When Al₃NiAg in No. 156 is calculated with r2SCAN, the phonon contribution to the basal-plane electrical resistivity at room temperature is 5.816 μΩ-cm, the phonon-limited resistivity along the c axis at room temperature is 8.104 μΩ-cm, the electron-phonon coupling strength λ is 0.169 and the electronic MFP λe (T = 300 K) is 26.08 nm.
When VWN₂ in No. 187 is calculated with r2SCAN, the ΔEf is -0.8 eV per atom.
When Al₃W₂ in No. 139 is calculated with PET-MAD-S 1.6 (machine-learned potential), the ΔEf is 0.1 eV per atom.
We ran PBEsol on delafossite copper(I) aluminate in No. 166 (+1% equibiaxial strain in (0001)) (remark: without LO-TO splitting) and found that its highest Γ-point phonon frequency is 750 1/cm. Experimentally, unstrained CuAlO2 (delafossite, R-3m) has a highest zone-centre phonon of 767 cm⁻¹ (powder, Raman spectroscopy).
We ran MACE-MPA-0 (machine-learned potential) on MoRuNiAl in P4mm and found that its lowest optical phonon frequency at Γ (imaginary shown as negative) is 110.0 1/cm.
We ran PET-OMAD-S (machine-learned potential) on BiAgMg in No. 216 and found that its bulk elastic modulus is 53 GPa.
We ran PBEsol on Mg₂CaSbAs in No. 156 ((1,1) superlattice) and found that its orientation-averaged phonon thermal conductivity at room temperature is 3.630 W/(m K), its κ_lat ⊥ c at room temperature is 3.755 W/(m K), its κL,c(300 K) is 3.380 W/(m K) and its isotropic average of the lattice thermal conductivity tensor at room temperature in the absence of isotopic disorder is 3.658 W/(m K).
We ran PBEsol on TiSc₃N₄ in No. 221 and found that its isotropic shear modulus μ (Hill approximation) is 183.3 GPa, its Young's modulus (Voigt–Reuss–Hill average) is 436.0 GPa, its highest Γ-point phonon frequency of the simulation cell is 569.2 1/cm, its mixing enthalpy with respect to Fm-3m TiN and Fm-3m ScN is 11.78 meV/atom, its Poisson's ratio (Voigt–Reuss–Hill average) is 0.189 and its longitudinal wave speed cL in a polycrystal is 10.13 km/s.